{"formula": "orthorhombic Mg3CdIn2Bi2", "sg": "No. 69", "xc": "PBEsol", "average volume per atom [A^3/atom]": 25}
{"formula": "cubic TiMnRhSi", "sg": "No. 216", "xc": "LDA", "average volume per atom [A^3/atom]": 12}
{"formula": "orthorhombic Rb2AuCl", "sg": "No. 63", "xc": "r2SCAN", "average volume per atom [A^3/atom]": 37}
{"formula": "monoclinic MgCu2SnSe3Te", "sg": "No. 8", "xc": "HSEsol+SOC", "average volume per atom [A^3/atom]": 25}
{"formula": "MgHg2ZnTe4", "sg": "Pmm2", "xc": "HSE06", "average volume per atom [A^3/atom]": 33}
{"formula": "triclinic AlSe2", "sg": "No. 2", "xc": "rVV10", "average volume per atom [A^3/atom]": 27}
{"formula": "monoclinic Be2Zn4S2TeSe3", "sg": "No. 5", "xc": "PBEsol", "average volume per atom [A^3/atom]": 20}
{"formula": "Au2AgPdIn2", "sg": "C2", "xc": "PBEsol", "average volume per atom [A^3/atom]": 18}
{"formula": "tetragonal Ti2FeIr2CuGa2", "sg": "No. 115", "xc": "r2SCAN", "average volume per atom [A^3/atom]": 14}
{"formula": "wurtzite cadmium telluride", "sg": "No. 186", "experiment": "CdTe (F-43m): volume 34.01 Å³/atom (diffraction)", "xc": "sX-LDA", "average volume per atom [A^3/atom]": 34}
{"formula": "rhombohedral ordered PbS0.4Se0.6", "sg": "No. 160", "xc": "r²SCAN+SOC", "average volume per atom [A^3/atom]": 37}
{"formula": "Rb2NaLuF6", "sg": "I4/m", "xc": "PBEsol", "average volume per atom [A^3/atom]": 17}
{"formula": "tetragonal ordered CdSe0.5S0.5", "sg": "No. 115", "case": "SL with (m, n) = (2, 2)", "xc": "r2SCAN", "average volume per atom [A^3/atom]": 27}
{"formula": "TiSi2C3", "sg": "P3m1", "xc": "PET-OMat-S (machine-learned potential)", "average volume per atom [A^3/atom]": 11}
{"formula": "orthorhombic GaAlAsSb", "sg": "No. 25", "case": "under biaxial strain of -1% in the (001) plane", "xc": "PBEsol", "average volume per atom [A^3/atom]": 26}
{"formula": "zinc-blende InP", "sg": "F-43m", "case": "-1% biaxial strain in the (110) plane", "experiment": "unstrained InP (F-43m): volume 25.41 Å³/atom (diffraction)", "xc": "HSE06", "average volume per atom [A^3/atom]": 25}
{"formula": "orthorhombic nickel germanide", "sg": "No. 62", "experiment": "volume 13.40 Å³/atom (diffraction)", "xc": "OFR2", "average volume per atom [A^3/atom]": 13}
{"formula": "ScAlB2N4", "sg": "Pm", "xc": "PBEsol", "average volume per atom [A^3/atom]": 9}
{"formula": "GaS", "sg": "C2/m", "experiment": "GaS (P63/mmc): volume 21.57 Å³/atom (diffraction)", "xc": "LDA", "average volume per atom [A^3/atom]": 21}
{"formula": "tetragonal BaAuGaSn2", "sg": "No. 107", "xc": "MS-B86bl", "average volume per atom [A^3/atom]": 26}
{"formula": "orthorhombic Lu2InF7", "sg": "No. 65", "xc": "PBEsol", "average volume per atom [A^3/atom]": 16}
{"formula": "PtAu3", "sg": "Pmm2", "xc": "r²SCAN+SOC", "average volume per atom [A^3/atom]": 17}
{"formula": "monoclinic Ta5Ru", "sg": "No. 12", "xc": "BEEF-vdW", "average volume per atom [A^3/atom]": 17}
{"formula": "tetragonal TiNbMo6", "sg": "No. 123", "xc": "rev-vdW-DF2", "average volume per atom [A^3/atom]": 16}